Calculated properties

We ran DFT (LDA) on cubic ordered Mg$_{0.5}$Cd$_{0.5}$Ga$_{2}$O$_{4}$ (F$\bar{4}$3m) (remark: doubtful) and found that its hole effective mass (harmonic mean over directions) is 3.175 m_e. When HgTe (P3221) (+2.25% biaxial strain in the (0001) plane, other dimensions held) is calculated with DFT-r2SCAN, the calculated minimum direct band gap is 1.296 eV. Experiment gives unstrained HgTe (F-43m) a band gap of 0 eV (a semimetal, at an unstated temperature). We ran DFT-r2SCAN on rock-salt lead selenide (Fm$\bar{3}$m) and found that its isotropic Poisson ratio (VRH) is 0.261, its polycrystalline P-wave velocity is 3.409 km/s, its aggregate shear-wave velocity V$_{S}$ is 1.938 km/s and its Debye temperature from elastic wave velocities is 208.2 K. Experiment gives it a Poisson's ratio of 0.28, a longitudinal speed of sound of 3.22 km/s (NaCl type), a transverse speed of sound of 1750 m/s (300 K, ultrasonic pulse-echo) and a Debye temperature of 138 K (200 K, calorimetric). When trigonal CaMn$_{2}$Se$_{3}$ (P$\bar{3}$m1) is calculated with DFT-HSE06 (remark: not the ground state), the maximum local spin moment is 4.514 μB. We ran DFT-r2SCAN on orthorhombic MgSn$_{2}$O$_{4}$ (Imma) (remark: doubtful: it includes the strain energy of another functional's geometry) and found that its formation energy is -1.96 eV per atom. We ran revPBE on rock-salt niobium carbide and found that its density of electronic states g(E) within roughly 0.2 eV on either side of the Fermi level is 0.378 states/eV per atom, its average Fermi velocity is 7.936 10⁵ m/s, its arithmetic mean of the Voigt and Reuss shear moduli is 199.2 GPa, its VRH Young's modulus is 488.8 GPa, its single-crystal elastic constant C11 is 652.5 GPa and its single-crystal elastic constant C12 is 121.3 GPa. In the lab, it shows a shear modulus of 182 GPa, a Young's modulus of 580 GPa, a C11 of 620 GPa (rock salt, single crystal) and a C12 of 200 GPa (rock salt, single crystal). When rhombohedral antimony (+2.4% axial strain in the [0001] direction) is calculated with DFT-PBEsol, the energy relative to the unstrained structure is 2.286 meV atom⁻¹ and the longitudinal stress in uniaxial tension (+) or compression (−) is 0.982 GPa. When GaIn6As5Sb2 (R3m) is calculated with DFT-PBEsol, the density is 5.582 g/cm3, the average nearest-neighbor distance ⟨d$_{NN}$⟩ is 2.640 angstrom, the a-axis length is 4.354 angstrom, the cell length c is 74.84 angstrom and the mean distance between the indium site and the 4 closest atoms is 2.681 angstrom.